Computed values

We ran HSE06+D3 on C$_2$MgN$_2$Se$_2$ (P2$_1$/c) (1.5 GPa) and found that its mean atomic volume is 18 Å³/atom.
We ran hybrid DFT (HSE06) on the indium gallium aluminum arsenide In$_2$Ga$_3$Al$_3$As$_8$ (P3m1) (ordered P3m1 structure with 30% unlike-atom pairs) and found that its mean atomic volume is 24 Å³/atom.
We ran DFT (PBEsol) on intermetallic LaPt$_2$Ga (P6$_3$/mmc) and found that its mean atomic volume is 20 Å³/atom.
We ran MACE-MPA-0 (machine-learned potential) on intermetallic Co$_3$FeNi$_2$ (P3m1) and found that its mean atomic volume is 11 Å³/atom.
We ran PET-MAD-S 1.6+D3(BJ) (machine-learned potential) on C$_{30}$H$_{32}$N$_2$O$_2$ (P-1) (2 GPa) and found that its mean atomic volume is 8 Å³/atom. When C30H32N2O2 (P-1) at ambient pressure is measured, the volume is 9.14 Å³/atom (293 K, diffraction).
When B$_4$P$_2$AsSb (P3m1) is calculated with DFT (PBEsol), the mean atomic volume is 14 Å³/atom.
When the yttrium scandium indium nitride Y$_6$ScInN$_8$ (C2/m) ((001) biaxial strain, ε = -1%) is calculated with SevenNet-0 (machine-learned potential), the mean atomic volume is 14 Å³/atom.
We ran DFT (r2SCAN) on the indium aluminum phosphide In$_5$AlP$_6$ (Pm) ((010) biaxial strain, ε = +0.75%) and found that its mean atomic volume is 25 Å³/atom.
We ran DFT (r2SCAN) on L10 NiFe (P4/mmm) and found that its mean atomic volume is 11 Å³/atom. When it is measured, the volume is 11.49 Å³/atom (diffraction).
We ran DFT (PBEsol) on intermetallic Cr$_2$Ir (Cmcm) and found that its mean atomic volume is 12 Å³/atom.
We ran rVV10 on CS2 (Cmce) and found that its mean atomic volume is 25 Å³/atom.
We ran HISS on intermetallic VCrPt$_6$ (P-6m2) (remark: doubtful: the cells may be in different spin or electronic states, so their differences needn't come from the stated change) and found that its mean atomic volume is 15 Å³/atom.
When Sm2ZnSi (P4/mmm) is calculated with SevenNet-0 (machine-learned potential), the mean atomic volume is 23 Å³/atom.
When Co2Pt (Cmcm) (-2.4% uniaxial strain along [100]) is calculated with DFT (LDA), the mean atomic volume is 12 Å³/atom.
We ran DFT (PBEsol) on La$_2$PdPtAu$_2$Al$_4$ (Amm2) and found that its mean atomic volume is 20 Å³/atom.
When intermetallic VPdAu$_6$ (C2/m) is calculated with DFT (PBEsol), the mean atomic volume is 16 Å³/atom.